{"compound": "Be2Hf2AlSb", "space_group": "P-6m2", "system": "-0.8% biaxial strain in the (0001) plane", "method": "DFT-LDA", "cell volume per atom [A^3/atom]": 15.5}
{"compound": "tetragonal Sn5Cu3O8", "space_group": "P4mm, no. 99", "method": "rev-vdW-DF2", "calculated band-gap energy [eV]": 0.00}
{"compound": "CuAgCr2Ti2S8", "space_group": "Imm2", "method": "CHGNet 0.3.0 (machine-learned potential)", "cell volume per atom [A^3/atom]": 18.5}
{"compound": "hexagonal CuCo", "space_group": "P-6m2, no. 187", "method": "MACE-MPA-0 (machine-learned potential)", "cell volume per atom [A^3/atom]": 11.4}
{"compound": "Li2AuP", "space_group": "Cmcm", "method": "PBE+D3(BJ)", "remark": "doubtful: the cell is unstable against strain in DFT", "bulk modulus B [GPa]": 48}
{"compound": "rhombohedral ZnHgSTe", "space_group": "R3m, no. 160", "method": "DFT-LDA", "lowest Γ-point phonon frequency excluding acoustic modes (imaginary reported as negative) [1/cm]": 33.02}
{"compound": "tetragonal SnSF2", "space_group": "P4/mmm, no. 123", "method": "DFT (PBEsol)", "bulk modulus B [GPa]": 60}
{"compound": "tetragonal AlB2P2As", "space_group": "I-4m2, no. 119", "method": "DFT (PBEsol)", "enthalpy of formation [eV atom⁻¹]": -0.17}
{"compound": "hexagonal tungsten bronze NaW3O9", "space_group": "P6/mmm, no. 191", "method": "r2SCAN meta-GGA", "remark": "doubtful: it includes the strain energy of another functional's geometry", "enthalpy of formation [eV atom⁻¹]": -2.31}
{"compound": "orthorhombic SnSi3O8", "space_group": "Immm, no. 71", "method": "DFT (PBEsol)", "cell volume per atom [A^3/atom]": 8.9}
{"compound": "cuprite (cuprous oxide)", "system": "+3% uniaxial strain parallel to [111]", "method": "PBE+U", "cell volume per atom [A^3/atom]": 13.9, "experimental value": "unstrained Cu2O (Pn-3m): volume = 12.96 Å³/atom (diffraction)"}
{"compound": "trigonal W3VS6Se2", "space_group": "P3m1, no. 156", "method": "MACE-MPA-0 (machine-learned potential)", "remark": "doubtful: it includes the strain energy of another functional's geometry", "enthalpy of formation [eV atom⁻¹]": -0.72}
{"compound": "ZrTiSe3Te", "system": "two-dimensional (2D) nanosheet", "method": "r2SCAN meta-GGA", "remark": "doubtful", "DOS near EF (about ±0.2 eV) [states/eV per atom]": 0.204}
{"compound": "spinel zinc indate", "space_group": "Fd-3m, no. 227", "system": "+1% uniaxial strain parallel to [110]", "method": "DFT (PBEsol)", "cell volume per atom [A^3/atom]": 12.8}
{"compound": "orthorhombic Ti3MoAl8", "space_group": "Amm2, no. 38", "method": "TPSS", "remark": "doubtful: it includes the strain energy of another functional's geometry", "enthalpy of formation [eV atom⁻¹]": -0.38}
{"compound": "6H-silicon carbide", "space_group": "P63mc, no. 186", "system": "input structure: variant 2 in space group P63mc", "method": "DFT (PBE)", "remark": "doubtful: it includes the strain energy of another functional's geometry", "enthalpy of formation [eV atom⁻¹]": -0.24, "experimental value": "formation enthalpy = -65.2 kJ/mol, or -0.338 eV/atom (6H, 298 K)"}